Q: What does DFT-LDA give for orthorhombic PbH4 [Cmcm]?
A: The volume is 11 Å³ per atom.

Task: estimate the GGA-PBEsol result for trigonal Pb3SiGe4 [P3m1] (ε_[1-100] = +0.75%, uniaxial).
Answer: density of states within about 0.2 eV of the Fermi level 0.155 states/eV per atom, energy relative to the unstrained cell 0.321 meV/atom and uniaxial stress, positive in tension 0.478 GPa

Q: What does PET-OMAD-S (machine-learned potential) give for GeBiInSe4 [I-4m2]?
A: The lowest optical phonon at the zone centre (negative if imaginary) is -97.67 cm⁻¹.

Task: estimate the rSCAN result for a sheet of ScTeCl.
Answer: electron affinity 5.0 eV

Task: estimate the vdW-DF2 result for hexagonal SrCuP [P63/mmc].
Answer: volume 23 Å³ per atom

Task: estimate the GGA-PBEsol result for Tl2SnF6 [P-3m1].
Answer: density 7.102 g/cm³, mean distance to the nearest neighbour 2.185 Å, lattice constant a 6.010 Å, lattice constant c 4.794 Å and mean distance from the Tl site to its 12 nearest neighbours 3.017 Å
Experimentally, it has a = 6.09, c = 4.878 Å (powder X-ray diffraction).

Q: What does GGA-PBEsol give for AgMgBO3 [P63/mmc]?
A: The volume is 10 Å³ per atom.

Q: What does PET-OMat-S (machine-learned potential) give for NiSi2 [Fm-3m]?
A: The lowest optical phonon at the zone centre (negative if imaginary) is 293.1 cm⁻¹.